Calculated properties

r2SCAN+rVV10 predicts that a (001)-oriented HfBi surface (P4/nmm) has a surface energy per unit area of 0.26 J/m^2. DFT-r2SCAN gives TiFe5 (Cmmm) a density ρ of 7.46 g/cm^3, an E_compound − E_competing phases of 33 meV/atom, a cohesive energy (E_coh) of 4.74 eV atom⁻¹ and a N(E_F) of 0.65 per eV per atom. DFT-HSE06 gives Ag2MgGeSe4 (I-4) a calculated direct gap E_g^dir of 1.60 eV, a density ρ of 5.01 g/cm^3 and an E_compound − E_competing phases of -5 meV/atom. r2SCAN+rVV10 gives a (001)-oriented tristrontium aluminate surface (I4/mmm) a CBM depth below vacuum (semi-local functional) of 1.08 eV and a semi-local DFT ionization potential (IP) of 3.69 eV. DFT-r2SCAN gives a (001)-oriented MgScAlO4 surface (P2_1/m) a surface energy per unit area of 0.62 J/m^2. DFT-r2SCAN gives Ir2NbAl (P4/mmm) a density ρ of 14.30 g/cm^3, an E_compound − E_competing phases of -19 meV/atom, a cohesive energy (E_coh) of 6.94 eV atom⁻¹ and a N(E_F) of 0.42 per eV per atom. r2SCAN+rVV10 predicts that the (10-14) surface of HgSn2As2 (R-3m) has a WF of 4.68 eV. the study of adsorption in the RPA (on RPBE's orbitals and r2SCAN's structures) gives a (100)-oriented Ruddlesden-Popper Sr3Hf2O7 surface (Cmc2_1) (sites: 1) an E_ads(F) from the RPA of 0.70 eV. r2SCAN+rVV10 predicts that BaYAgSe3 (Cmcm) has a net magnetic moment μ of 0.00 Bohr magnetons per atom. r2SCAN+rVV10 predicts that LaNi3B (Imma) has a rigidity modulus of 52 GPa and a Young's modulus E of 138 GPa. DFT-r2SCAN predicts that La8NiZn7C8 (Cm) has a compression modulus of 66 GPa. DFT-r2SCAN gives a (013)-oriented Sc2Ge surface (Pnma) a surface energy per unit area of 1.34 J/m^2. a hydrogen-like model (on r2SCAN's band mass) gives a substitutional Se impurity at the P site (Se_P) in Be2Sn2AsP3 (C2) (remark: a hydrogen-like estimate) a donor ionisation energy E_C − E_D calculated with HSE06 of 0.03 eV and an ionisation energy of the defect's deepest level with respect to the nearer band edge (HSE06) of 0.03 eV. DFT-r2SCAN gives Ca26Hg(O2)27 (I4/mmm) a heat of formation of -1.99 eV atom⁻¹. DFT-HSE06 predicts that BaSr4Ti5O15 (P4/mmm) has a calculated band gap including spin-orbit coupling of 3.31 eV, a density ρ of 5.37 g/cm^3 and an E_compound − E_competing phases of 3 meV/atom. In experiments on Ba0.2Sr0.8TiO3 (alloy, Pm-3m), the smallest direct gap is 3.63 eV (film, optical transmission). In experiments on Ba0.2Sr0.8TiO3 (alloy, cubic perovskite, Pm-3m), the density is 5.317 g/cm³ (ceramic, X-ray (theoretical) density from measured unit cell volume, X-ray diffraction). DFT-HSE06 gives β-TaON (P21/c) a cell volume per atom of 10.6 Å^3/atom. Experimentally, it has a volume of 10.76 Å³/atom (diffraction). DFT-r2SCAN predicts that a (21-31)-oriented Hf4Al3 surface (P6/mmm) has a WF of 3.97 eV. DFT-r2SCAN gives N at an interstitial site (N_i) in CaCu4P2 (P4_2/mnm) a binding energy of an extra nitrogen atom to the host lattice of -1.65 eV, a V(host + one N atom) − V(host) of 12.2 Å^3 and a difference in total cell magnetic moment (with minus without one interstitial N atom) of 0.00 μB. DFT-HSE06 predicts that Ba5Al2Sb6 (Pbam) has a calculated band gap of 0.50 eV. DFT-r2SCAN gives SrCa3O4 (R-3m) a cell volume per atom of 14.6 Å^3/atom. r2SCAN+rVV10 predicts that AgInSiSe4 (I-4) has a calculated band gap of 1.69 eV. DFT-r2SCAN gives MgPt5As (P4/mmm) a density ρ of 16.07 g/cm^3, an E_compound − E_competing phases of -23 meV/atom, a cohesive energy (E_coh) of 5.24 eV atom⁻¹ and a N(E_F) of 0.39 per eV per atom. DFT-r2SCAN predicts that RhHf7Zr8O32 (P1) (remark: the magnetic order is undecided) has a net magnetic moment μ of 0.02 Bohr magnetons per atom. DFT-r2SCAN predicts that HfMo2Al4 (I4/mmm) has a cell volume per atom of 16.2 Å^3/atom. DFT-HSE06 gives CaAl2O4 (Pna21) a calculated band gap of 6.18 eV. DFT-r2SCAN predicts that tin telluride (R3m) has a cell volume per atom of 32.9 Å^3/atom. As measured, SnTe (Fm-3m) has a volume of 31.11 Å³/atom (diffraction). an independent-particle absorption spectrum (r2SCAN, shifted to HSE06's gap) gives chalcopyrite magnesium germanium arsenide (gap: HSE06, wavelength: 589, thickness: 500) a calculated optical absorption edge minus bandgap of 0.21 eV, an optical constant n at 589 nm of 3.91 and a birefringence at a wavelength of 589 nm of 0.184. DFT-HSE06 gives strontium magnesium tungstate (C2/m) a calculated band gap of 4.46 eV. In experiments on Sr2MgWO6 (I4/m), the optical gap is 3.6 eV (at room temperature, from the onset of optical absorption). DFT-r2SCAN predicts that Zn2SnSiAs4 (I-4) has a cell volume per atom of 23.3 Å^3/atom. DFT-r2SCAN gives a (0001)-oriented trititanium aluminide surface (P6_3/mmc) (remark: on (0001), O next to Ti, H to Al and Ti) an energy of dissociatively adsorbed H2O with adjacent fragments, using the r²SCAN functional of -3.03 eV. r2SCAN+DMFT at 600 K with a fixed double counting gives Mn3FeSi4 (R3) (double counting: fixed, kelvin: 600) a magnetic-ion share of the DMFT DOS at the gap edge where that share is smaller (0 if gapless or if a wide band sets the gap) of 0.00 %. DFT-r2SCAN predicts that a (310)-oriented Mg4ZnSe5 surface (Cmc2_1) has a surface energy per unit area of 0.48 J/m^2.